DFT-r2SCAN predicts that MgHfF$_6$ (magnesium hafnium fluoride) in Fm$\bar{3}$m (remark: has imaginary modes) has an electronic dielectric constant of 1.93, an ionic contribution to the dielectric constant of 3.23, a refractive index of 1.39, a n$_{max}$ − n$_{min}$ of 0.000, a reflectance in the transparent region below the gap of 0.027 and an electronic polarizability of 7.10 Å³ per formula unit. DFT-HSE06 gives SrLa2Fe2O7 in I4mm an electronic dielectric constant of 4.88, a refractive index of 2.21, a n$_{max}$ − n$_{min}$ of 0.009, a reflectance in the transparent region below the gap of 0.142 and an electronic polarizability of 20.9 Å³ per formula unit. DFT-r2SCAN predicts that MgTiN$_2$ (magnesium titanium nitride) in Pnma has an electronic dielectric constant of 7.53, an ionic contribution to the dielectric constant of 72.4, a refractive index of 2.74, a n$_{max}$ − n$_{min}$ of 0.277, a reflectance in the transparent region below the gap of 0.217 and an electronic polarizability of 7.48 Å³ per formula unit. DFT-r2SCAN gives CaAgGaF6 in P-31c an electronic dielectric constant of 2.27, a refractive index of 1.51, a n$_{max}$ − n$_{min}$ of 0.037, a reflectance in the transparent region below the gap of 0.041, an electronic polarizability of 9.21 Å³ per formula unit and a maximum polar-mode LO frequency ω$_{LO}$ of 540 1/cm. In the lab, SrMoO4 (I41/a) shows a refractive index of 1.91 (at 589 nm). DFT-r2SCAN gives SrMoO4 in Cmcm an electronic dielectric constant of 3.07, an ionic contribution to the dielectric constant of 3.84, a refractive index of 1.75, a n$_{max}$ − n$_{min}$ of 0.076, a reflectance in the transparent region below the gap of 0.075 and an electronic polarizability of 9.69 Å³ per formula unit. r2SCAN+U and HSE06 predicts that Bi$_{12}$CoO$_{20}$ sillenite has an electronic dielectric constant of 5.73, an ionic contribution to the dielectric constant of 39.9, a refractive index of 2.39, a n$_{max}$ − n$_{min}$ of 0.000, a reflectance in the transparent region below the gap of 0.169 and an electronic polarizability of 77.3 Å³ per formula unit. DFT-r2SCAN predicts that FeGe4P4 in P1 has an electronic dielectric constant of 16.5, an ionic contribution to the dielectric constant of 3.62, a refractive index of 4.06, a n$_{max}$ − n$_{min}$ of 0.236, a reflectance in the transparent region below the gap of 0.366 and an electronic polarizability of 31.2 Å³ per formula unit. DFT-HSE06 gives SrGa$_2$SiO$_6$ in C2/c an electronic dielectric constant of 2.86, a refractive index of 1.69, a n$_{max}$ − n$_{min}$ of 0.080, a reflectance in the transparent region below the gap of 0.066 and an electronic polarizability of 12.4 Å³ per formula unit. DFT-HSE06 gives cubic perovskite lanthanum gallate an electronic dielectric constant of 4.47, a refractive index of 2.12, a n$_{max}$ − n$_{min}$ of 0.000, a reflectance in the transparent region below the gap of 0.128 and an electronic polarizability of 7.47 Å³ per formula unit. DFT-HSE06 gives NH$_4$GdP$_4$O$_{12}$ in C2/c an electronic dielectric constant of 2.58, a refractive index of 1.61, a n$_{max}$ − n$_{min}$ of 0.006, a reflectance in the transparent region below the gap of 0.054 and an electronic polarizability of 19.9 Å³ per formula unit. DFT-HSE06 gives Pb$_3$TiO$_6$ (lead titanium oxide) in Cmc2$_1$ an electronic dielectric constant of 5.34, a refractive index of 2.31, a n$_{max}$ − n$_{min}$ of 0.015, a reflectance in the transparent region below the gap of 0.157 and an electronic polarizability of 21.9 Å³ per formula unit. r2SCAN and r2SCAN+rVV10 gives olivine-type Ca$_2$SnS$_4$ an electronic dielectric constant of 4.40, an ionic contribution to the dielectric constant of 3.64, a refractive index of 2.10, a n$_{max}$ − n$_{min}$ of 0.133, a reflectance in the transparent region below the gap of 0.126 and an electronic polarizability of 23.5 Å³ per formula unit. DFT-r2SCAN predicts that Ca2AgBiS4 in Fmm2 has an electronic dielectric constant of 9.13, an ionic contribution to the dielectric constant of 36.5, a refractive index of 3.02, a n$_{max}$ − n$_{min}$ of 0.318, a reflectance in the transparent region below the gap of 0.253 and an electronic polarizability of 32.1 Å³ per formula unit. DFT-HSE06 gives ScGaO$_3$ (scandium gallium oxide) in C2/c an electronic dielectric constant of 3.62, a refractive index of 1.90, a n$_{max}$ − n$_{min}$ of 0.067, a reflectance in the transparent region below the gap of 0.097 and an electronic polarizability of 6.54 Å³ per formula unit. DFT-HSE06 gives CuMg9O10 in C2/m an electronic dielectric constant of 3.19, a refractive index of 1.78, a n$_{max}$ − n$_{min}$ of 0.029, a reflectance in the transparent region below the gap of 0.079 and an electronic polarizability of 18.7 Å³ per formula unit. DFT-HSE06 gives Pb3ZrTi2O9 in Cm an electronic dielectric constant of 5.55, a refractive index of 2.36, a n$_{max}$ − n$_{min}$ of 0.053, a reflectance in the transparent region below the gap of 0.163 and an electronic polarizability of 29.1 Å³ per formula unit. Measurements on Ca3Ge(SO4)2(OH)6(H2O)3 (schaurteite) find a refractive index of 1.569 (at 589 nm). DFT-r2SCAN predicts that Ca3Ge(SO4)2(OH)6·3H2O in P63/mmc has an electronic dielectric constant of 2.54, an ionic contribution to the dielectric constant of 3.60, a refractive index of 1.59, a n$_{max}$ − n$_{min}$ of 0.020, a reflectance in the transparent region below the gap of 0.052 and an electronic polarizability of 27.3 Å³ per formula unit. r2SCAN and HSE06 gives Ba$_7$Ta$_3$O$_{15}$ (barium tantalum oxide) in P1 an electronic dielectric constant of 3.90, a refractive index of 1.97, a n$_{max}$ − n$_{min}$ of 0.059, a reflectance in the transparent region below the gap of 0.107, an electronic polarizability of 48.7 Å³ per formula unit and a maximum polar-mode LO frequency ω$_{LO}$ of 804 1/cm. r2SCAN and HSE06 gives Cs$_2$Cu$_3$HfF$_{12}$ (cesium copper hafnium fluoride) in R$\bar{3}$m an electronic dielectric constant of 2.19, an ionic contribution to the dielectric constant of 8.64, a refractive index of 1.48, a n$_{max}$ − n$_{min}$ of 0.048, a reflectance in the transparent region below the gap of 0.037 and an electronic polarizability of 20.4 Å³ per formula unit. DFT-HSE06 gives MgGaRhO$_4$ (magnesium gallium rhodium oxide) in Imma an electronic dielectric constant of 4.39, a refractive index of 2.10, a n$_{max}$ − n$_{min}$ of 0.104, a reflectance in the transparent region below the gap of 0.125 and an electronic polarizability of 9.26 Å³ per formula unit. DFT-r2SCAN predicts that sodium silicide (NaSi) in C2/c has an electronic dielectric constant of 7.70, an ionic contribution to the dielectric constant of 6.62, a refractive index of 2.77, a n$_{max}$ − n$_{min}$ of 0.101, a reflectance in the transparent region below the gap of 0.221 and an electronic polarizability of 7.81 Å³ per formula unit. In experiments on Ba2TiO4 (P21/c), the refractive index is 1.954 (at 589 nm, greatest principal value). DFT-r2SCAN gives barium orthotitanate (Ba$_2$TiO$_4$) in I4/mmm (remark: has imaginary modes) an electronic dielectric constant of 4.75, a refractive index of 2.18, a n$_{max}$ − n$_{min}$ of 0.055, a reflectance in the transparent region below the gap of 0.138, an electronic polarizability of 14.2 Å³ per formula unit and a maximum polar-mode LO frequency ω$_{LO}$ of 624 1/cm. DFT-HSE06 gives NASICON-type lithium zirconium phosphate in R$\bar{3}$c an electronic dielectric constant of 2.77, a refractive index of 1.66, a n$_{max}$ − n$_{min}$ of 0.010, a reflectance in the transparent region below the gap of 0.062 and an electronic polarizability of 21.9 Å³ per formula unit. In experiments on MgSiP2 (I-42d), the electronic permittivity is 7.622 (single crystal, along c, ellipsometry). DFT-HSE06 gives chalcopyrite magnesium silicon phosphide an electronic dielectric constant of 7.46, a refractive index of 2.73, a n$_{max}$ − n$_{min}$ of 0.042, a reflectance in the transparent region below the gap of 0.215 and an electronic polarizability of 13.6 Å³ per formula unit.